DFT results

| Formula | Symmetry | Case | measured | Theory | Remark | Result |
|---|---|---|---|---|---|---|
| Al₃Cu₄Ag₃ | P3m1, #156 | - | - | PBEsol | - | volume per atom 14 Å3/atom |
| LiNbO3-type ZnSnO3 | R3c | - | - | rigid-ion Morse (force field) | - | ΔE relative to R32 -64.14 meV/atom |
| Mn₃Ba₂Ge | Pmc2₁, #26 | - | - | PBE | - | net spin moment 0.0 μ_B/atom |
| V₂WNbO₈ | Cmm2, #35 | - | - | PBEsol | - | length of lattice vector a 6.622 Å; b lattice parameter 6.689 Å; lattice parameter c 5.718 Å; ρ_calc 6.643 g/cm3; avg. NN distance rNN 1.937 Å; minimum first-shell distance around V 1.899 Å |
| NiAsS | Immm, #71 | - | - | PBE | - | density of states N(E) averaged over approximately EF ± 0.2 eV 0.344 states/eV per atom |
| Mo4SSe5Te2 | P3m1 | +1.6% biaxial strain in the (0001) plane, other dimensions held | - | PBE+D3(BJ) | - | avg. NN distance rNN 2.551 Å; minimum first-shell distance around Mo 2.432 Å; longest Mo–neighbour distance in the first coordination sphere 2.711 Å |
| PbAu₂PSb | Amm2, #38 | - | - | PBEsol | - | ΔEf 0.1 eV per atom |
| Al₄In₂AsPSb₄ | P3m1, #156 | +2.25% shear strain between [1-100] and [11-20] | - | PBE | - | avg. NN distance rNN 2.612 Å; minimum first-shell distance around As 2.588 Å; longest As–neighbour distance in the first coordination sphere 2.676 Å |
| Ta₂NaLiO₆ | P4/mmm, #123 | - | - | LAK | doubtful: it includes the strain energy of another functional's geometry | ΔEf -2.9 eV per atom |
| Ca₃SiO | Imma, #74 | +2% biaxial strain in the (001) plane | Ca3SiO (Imma): a = 6.67, b = 9.43, c = 6.67 Å (powder X-ray diffraction, on the paper's own axes) | PBE | - | length of lattice vector a 6.807 Å; b lattice parameter 9.631 Å; lattice parameter c 6.643 Å; ρ_calc 2.506 g/cm3; avg. NN distance rNN 2.531 Å; minimum first-shell distance around Ca 2.389 Å |
| AlCu | P63/mmc | - | AlCu (C2/m): formation enthalpy = -9.8 kcal/mol (298 K) | MACE-MPA-0 (machine-learned potential) | - | ΔEf 0.0 eV per atom |
| GaCaN | P4/nmm, #129 | +0.8% biaxial strain in the (001) plane | unstrained GaCaN (P4/nmm): volume = 16.05 Å³/atom (diffraction) | PBEsol | - | volume per atom 16 Å3/atom |
| InAg | P6̄m2, #187 | +2.25% uniaxial strain along [11-20] | - | PET-MAD-S 1.6 (machine-learned potential) | - | volume per atom 21 Å3/atom |
| Ga₇InSe₄S₄ | Cm, #8 | +2% uniaxial strain along [010] | - | PBE+D3(BJ) | - | E(ε) − E(0) 2.273 meV/atom; σ (uniaxial, tension positive) 1.638 GPa |
| Al₂ScGa₃N₆ | P31m, #157 | +1% biaxial strain in the (0001) plane | - | PET-OMat-S (machine-learned potential) | - | E(ε) − E(0) 2.611 meV/atom; direction-averaged in-plane stress σip (positive for tension) 3.509 GPa |
| HfAlCrN₃ | I4mm, #107 | - | - | PBE | - | net spin moment 0.4 μ_B/atom |
| ScIn₂Cu₃O₆ | P3̄m1, #164 | - | - | PBEsol+U | - | volume per atom 13 Å3/atom |
| Sn₂LaNaO₆ | P4/mmm, #123 | - | - | optB88-vdW | doubtful | hole effective mass (harmonic mean over directions) 2.086 m₀ |
| ordered Ga₀.₅Al₀.₅N | P3m1, #156 | +1% biaxial strain in the (0001) plane | - | PBEsol | - | volume per atom 11 Å3/atom |
| SnCaCl₄ | P4/nmm, #129 | at 4 GPa | - | GLLB-SC | - | hole effective mass (harmonic mean over directions) 1.453 m₀ |
| AgTiSi₂ | P4/nmm, #129 | - | - | PBEsol | - | ρ_calc 5.900 g/cm3; avg. NN distance rNN 2.626 Å; length of lattice vector a 3.673 Å; lattice parameter c 8.842 Å; ⟨d⟩ from the Ti site to its 8 NNs 2.661 Å |
| L12 MnPt3 | Pm-3m | - | volume = 14.83 Å³/atom (diffraction) | PBEsol | - | volume per atom 15 Å3/atom |
| Al2PAs | P3m1 | - | - | LDA | - | elastic stiffness c33 159.5 GPa; elastic stiffness c44 38.77 GPa; VRH Poisson's ratio 0.273; empirically predicted hardness HV 6.663 GPa; polycrystalline longitudinal elastic wave velocity vl 6.710 km/s; transverse elastic wave velocity in the polycrystal 3.750 km/s |
| Sn₂PbSrO₆ | P4/mmm, #123 | - | - | PBE | - | average electron effective mass 0.21 m₀ |